Calculations on Al₂GaInZn₂O₈ (space group No. 12) with MACE-MPA-0+D3(BJ) (machine-learned potential) yield a shear modulus (Hill average) of 78.69 GPa, a Young's modulus (Hill average) of 205.2 GPa, a highest zone-centre vibration of the computed cell of 661.1 cm⁻¹ and an energy of mixing from ZnInAlO4 and ZnGaAlO4 in the Imma structure of 7.205 meV/atom.
With DFT (PBE), we obtain for the (112̄0) surface plane of cobalt disilicide (CoSi₂) (space group No. 164) (film thickness 4.2 Å) a surface energy of 1.39 J/m².
Calculations on InGa4P5 (space group Imm2) with HSE06@PBE yield a theoretical smallest direct gap of 1.985 eV.
Calculations on Al substituting for Ga in BaGa2H2 (space group P-3m1) (1 in 12) with r2SCAN meta-GGA yield a lattice constant a of 4.521 Å, a lattice constant c of 4.961 Å, a mean distance from the doped site to its nearest neighbour of 1.683 Å and a change in volume per atom of 0.392 %.
With DFT (PBEsol), we obtain for the NiPdFe(010) surface (space group No. 44) (film thickness 8.8 Å) a density of states within about 0.2 eV of the Fermi level of 1.069 states/eV per atom, a spin polarisation near the Fermi level of -67.46 % and a largest spin moment on one atom of 3.042 μB.
Calculations on copper at the nickel position (next to 4 Co, 4 Ni and 4 Pt) in PtCo₃Ni₄ (space group No. 123) (25% Cu-doped) with DFT (PBEsol) yield a lattice constant a of 2.530 Å, a lattice constant c of 14.05 Å, a mean distance from the doped site to its 12 nearest neighbours of 2.571 Å and a change in volume per atom of 1.120 %.
Calculations on oxygen at the nitrogen position (site 3 of 4) in germanium nitride (Ge₃N₄) (space group No. 159) (site fraction 1/16) with DFT (PBE) (remark: doubtful) yield a substitution energy of -0.66 eV.
With DFT (PBEsol), we obtain for Sn substituting for Zn (site 2 of 2) in MgZn4O5 (space group I4/mmm) (1 in 20) a substitution energy of 2.12 eV.
Calculations on barium at the cesium position in tetragonal Pb₂CsBr₅ (site fraction 1/4) with DFT-LDA (remark: doubtful: the moment doesn't fit the electron count, so bands are partly filled on this k-mesh) yield a theoretical widest gap near the Fermi level of 2.869 eV and a theoretical gap between filled and empty levels of 0.000 eV. In experiments on undoped Pb2CsBr5 (tetragonal layered, I4/mcm), the optical gap is 3.4 eV (single crystal, UV-vis absorption).
Calculations on a sheet of ZrTiS2Se2 (space group Pm) (2 layers) with optB88-vdW (remark: doubtful) yield an electron affinity of 5.53 eV.
With PET-OMAD-S (machine-learned potential), we obtain for ordered Sn₀.₅Si₀.₅Pb (space group No. 156) a bulk modulus of 38 GPa.
Calculations on the orthorhombic yttrium chromite(100) surface (film thickness 11.0 Å) with DFT (PBEsol) (remark: not the ground state) yield a mean distance to the nearest neighbour of 1.985 Å, a distance between the film's outermost nuclei of 10.05 Å and a shortest distance between two atoms of 1.864 Å.